Co4 Hf1 Nb1 Si4 in Cmmm, no. 65 | BLYP | calculated bandgap energy 0.00 eV
Ga3 Os1 in P42/mnm, no. 136 | DFT-LDA | calculated bandgap energy 0.64 eV
Al3 Ir1 Rh2 Ru3 Ti3 in Imm2, no. 44 | LAK | calculated bandgap energy 0.25 eV
Au2 Ge1 Si1 Sr2 in P4mm, no. 99 | r2SCAN meta-GGA | calculated bandgap energy 0.00 eV
PtTe in R-3m, +1.6% biaxial strain in the (0001) plane | r2SCAN+D3(BJ) | calculated bandgap energy 0.00 eV; vs expt.: unstrained PtTe (R-3m): band gap 0 eV (a metal, no gap)
In6 Rh1 in P4/mmm, no. 123 | DFT-LDA | calculated bandgap energy 0.00 eV
Cs3 Fr1 H4 Pt2 in Amm2, no. 38 | HSE06 hybrid DFT | calculated bandgap energy 2.21 eV
Pb3 Se2 Sn3 Te4 in C2/m, no. 12, (010) in-plane biaxial strain of +3% | HSE06 hybrid DFT | calculated bandgap energy 0.48 eV
In1 N2 Sc1 in Pmn21, no. 31 | HSE06 hybrid DFT | calculated bandgap energy 2.52 eV
Cd1 Ge2 in R-3m, no. 166 | DFT (PBEsol) | calculated bandgap energy 0.00 eV
GeSi9 in I-4 | GLLB-SC | calculated bandgap energy 1.01 eV
Al1 In3 P3 Sb1 in Pm, no. 6, +2.4% [100] uniaxial strain | TASK | calculated bandgap energy 1.09 eV